Simulation summary

Crystal  Symmetry  System  Method  Remark  Result  experiment
C3Mo2NTi2  R-3m  -  GGA-PBEsol  -  bulk elastic modulus 318 GPa  -
Br6CdPb2  P-31m  -1.5% uniaxial strain along [11-20], other dimensions held  MS-B86bl  -  computed energy gap 3.2 eV  -
NbTa6W5  Immm  -  GGA-PBEsol  -  bulk elastic modulus 249 GPa  -
Nb6Ta  I4/mmm  +2.4% biaxial strain in the (001) plane, other dimensions held  r2SCAN meta-GGA  -  N(E) within ~0.2 eV of EF 1.555 states/eV per atom; E_strained − E_unstrained 23.72 meV per atom; average in-plane stress (σxx + σyy)/2 (tensile > 0) 8.480 GPa  -
Br6CaCr  R-3  -  r2SCAN meta-GGA  -  net magnetization 0.3 Bohr magnetons per atom  -
As5La6P  C2/m  -  PET-MAD-S 1.6 (machine-learned potential)  without LO-TO splitting  highest optical phonon frequency at Γ 215 cm-1  -
PbCd2SnSe4  Fmmm  -  GGA-PBEsol  -  ΔE relative to the Pmmm configuration -19.26 meV per atom  -
Ag2La3NiSn3  P-62m  -  r2SCAN meta-GGA  -  formation enthalpy -0.6 eV atom⁻¹  -
Cu2MnPt2  R-3m  -  r2SCAN meta-GGA  not the ground state  net magnetization 0.8 Bohr magnetons per atom  -
Ca3Ni4Sr  P3m1  -  r2SCAN meta-GGA  -  net magnetization 0.1 Bohr magnetons per atom  -
BaMg2O7Si2  C2/c  -1% uniaxial strain along [100]  r2SCAN+D3(BJ)-ATM+SOC  -  mean atomic volume 13 A^3/atom  unstrained BaMg2O7Si2 (C2/c): volume 13.19 Å³/atom (diffraction)
FNbO3Tl2  I4mm  -  M06-2X  doubtful: the k-points may have missed a band edge, or a crossing of bands  computed energy gap 5.8 eV  -
Zn3In2Se6  R3  -  MACE-MPA-0 (machine-learned potential)  -  second-order elastic constant C44 14.12 GPa; Voigt-Reuss-Hill Poisson ratio ν_VRH 0.297; polycrystalline longitudinal elastic wave velocity vl 3.538 km/s; transverse elastic wave velocity in the polycrystal 1.902 km/s; Debye temperature derived from elastic moduli 211.3 K  -
Hg2Mg5S4Se3  R3m  -  mBJ  -  harmonic average of the effective mass of holes over crystal directions 0.467 m_e  -
Co4Mo3Sn2  P-3m1  +3.38% shear strain between [1-100] and [0001]  r2SCAN+rVV10  -  N(E) within ~0.2 eV of EF 0.569 states/eV per atom; spin polarization near the Fermi level 26.47 %; maximum local spin moment 1.674 Bohr magnetons  -
Ga2STe2  Imm2  +1.5% biaxial strain in the (100) plane  optB88-vdW  -  computed energy gap 1.4 eV  -
SnPt2SSe5  P3m1  -  r2SCAN+D3(BJ)  -  mean atomic volume 22 A^3/atom  -
trigonal selenium  -  +4.5% uniaxial strain along [11-20], other dimensions held  rev-vdW-DF2  -  harmonic average of the effective mass of holes over crystal directions 0.263 m_e; E_strained − E_unstrained 4.113 meV per atom; longitudinal stress in uniaxial tension (+) or compression (−) 1.150 GPa  unstrained Se (trigonal, P3121): hole mass 1.4 m_e (density-of-states)
HgSb4Sn2Zn  Ama2  -  r2SCAN meta-GGA  -  formation enthalpy 0.0 eV atom⁻¹  -
Al3InN3Sb  Cm  -  r2SCAN meta-GGA  -  lattice parameter a 12.73 angstrom; lattice parameter b 3.091 angstrom; cell parameter along the c axis 8.819 angstrom; volumetric mass density 4.616 g/cc; average nearest-neighbor distance ⟨dNN⟩ 2.017 angstrom; conventional-cell β 131.8 degrees  -
IrTaTi2  Ama2  -  SCAN  -  N(E) within ~0.2 eV of EF 0.936 states/eV per atom  -
CuTlO2  P-4m2  -  MACE-MPA-0 (machine-learned potential)  -  formation enthalpy -0.6 eV atom⁻¹  -
Bi2O6RuSc  P4/mmm  on the lattice of Bi2RuFeO6  mTASK  -  N(E) within ~0.2 eV of EF 0.457 states/eV per atom  -
Bi2GaHf4Zr2  Amm2  -  MACE-MPA-0 (machine-learned potential)  -  mean atomic volume 22 A^3/atom  -